{"compound": "rhombohedral scandium chloride (ScCl3)", "space_group": "R-3", "system": "+3% (0001) biaxial strain", "method": "PET-OMat-S+D3(BJ) (machine-learned potential)", "mean atomic volume [A^3/atom]": 27.1, "observed": "unstrained ScCl3 (R-3): volume 26.11 Å³/atom (293 K, diffraction)"}
{"compound": "Sn2CdIn", "space_group": "Fm-3m", "method": "PBE", "remark": "without LO-TO splitting", "highest Γ-point phonon frequency [1/cm]": 81}
{"compound": "Mo3PtS8", "space_group": "P-6m2", "method": "LDA (VWN)", "density of states within about 0.4 eV of the Fermi energy [states/eV per atom]": 0.253}
{"compound": "monoclinic ordered IrSi0.25Ge0.75", "space_group": "Pm", "method": "r2SCAN", "mean atomic volume [A^3/atom]": 15.3}
{"compound": "orthorhombic As2 Ti1 W1", "space_group": "Imm2", "method": "PET-OMat-S (machine-learned potential)", "formation energy from the elements [eV/atom]": -0.42}
{"compound": "alpha-tungsten trioxide", "space_group": "P4/nmm", "method": "PET-MAD-S 1.6 (machine-learned potential)", "incompressibility [GPa]": 147, "observed": "WO3 (P21/c): bulk modulus 27 GPa"}
{"compound": "NbWC2", "space_group": "P-6m2", "method": "PBE", "mean atomic volume [A^3/atom]": 12.6}
{"compound": "tetragonal N2 Sc1 Ti1", "space_group": "P4/mmm", "system": "P4/mmm site ordering, fraction of unlike pairs = 22%", "method": "PET-OMat-S (machine-learned potential)", "mean atomic volume [A^3/atom]": 10.5}
{"compound": "vacancy-ordered double perovskite Rb2TeCl6", "space_group": "Fm-3m", "method": "PET-OMat-S (machine-learned potential)", "mean atomic volume [A^3/atom]": 32.7, "observed": "volume 29.77 Å³/atom (diffraction)"}
{"compound": "trigonal Co8 Ta2 Ti1 W1", "space_group": "P3m1", "method": "revTPSS", "magnetization M [Bohr magnetons per atom]": 0.41}
{"compound": "trigonal Al1 Cu2 In1 O4", "space_group": "P-3m1", "system": "P = 3 GPa", "method": "vdW-DF-C09", "computed VBM–CBM gap [eV]": 0.63}
{"compound": "rhombohedral Ba1 O6 Sr1 Zr2", "space_group": "R3m", "method": "HSEsol", "computed direct band gap [eV]": 4.692}
{"compound": "GeSi3C", "space_group": "Cm", "system": "+3% biaxial strain in the (001) plane, other dimensions held", "method": "PET-OMat-S (machine-learned potential)", "total energy per atom referenced to zero strain [meV atom⁻¹]": 21.92, "average in-plane stress (tensile positive) [GPa]": 6.632}
{"compound": "tin diselenide (SnSe2)", "system": "nanosheet, under an in-plane biaxial strain of +1%", "method": "PBE", "total energy per atom referenced to zero strain [meV atom⁻¹]": 1.884, "avg. in-plane σ2D (tension > 0) [N/m]": 0.699}
{"compound": "trigonal Ba3 Nb2 O9 V1", "space_group": "P-3m1", "method": "PBE+U", "computed band gap on the k-point mesh, which may exceed the true gap (0 if below 0.1 eV) [eV]": 0.55}
{"compound": "monoclinic Al1 Ga1 In2 O6", "space_group": "Cm", "method": "SevenNet-l3i5+D3(BJ) (machine-learned potential)", "incompressibility [GPa]": 162}